DFT results

Task: estimate the PET-OMAD-S (machine-learned potential) result for Al2As2GaP (space group I-4m2, #119) (+1% biaxial strain in the (001) plane).
Answer: average volume per atom 22 Å^3/atom

Q: What does r2SCAN meta-GGA give for O2Ti (space group P3_221, #154) (-0.8% uniaxial strain along [1-100])?
A: The average volume per atom is 20 Å^3/atom.
When unstrained O2Ti (P42/mnm) is measured, the volume is 10.40 Å³/atom (diffraction).